First-principles data

Task: estimate the DFT (PBEsol) result for zinc-blende Si0.5Ge0.5 (space group F-43m, cubic) (remark: without LO-TO splitting).
Answer: top zone-centre optical mode 407 cm⁻¹
As measured, Si0.5Ge0.5 (diamond-type random alloy, Fd-3m) has a highest zone-centre phonon of 490 cm⁻¹ (film, 300 K, Raman scattering).

Q: What does rigid-ion Morse (force field) give for Li2Sr2Mg2O5 (space group P-3m1)?
A: The average volume per atom is 11.7 Å^3/atom.